gamma-lithium metaborate by r2SCAN0 -> calculated E_gap 10.47 eV [expt.: LiBO2 (P21/c): optical gap = 7.56 eV (vacuum-UV transmission cutoff)]
Sr2CmTaO6 (#14) by HSE06 -> calculated E_gap 4.51 eV
Al3HTe4 (#5), non-spin-polarized by HSE06 -> calculated E_gap 1.31 eV
Sr3P2S8 (#166) by G0W0 with spin-orbit coupling -> calculated E_gap 3.15 eV
Yb2Mg(BO3)2 (#166) by HSE06 -> calculated E_gap 2.50 eV
Ba2CaMg3P4 (P42/mcm) by HSE06 -> calculated E_gap 1.16 eV
CeCo4P2 (#65) by r2SCAN -> calculated E_gap 0.00 eV
Cs2Au2Sn (#122) by r2SCAN -> calculated E_gap 0.69 eV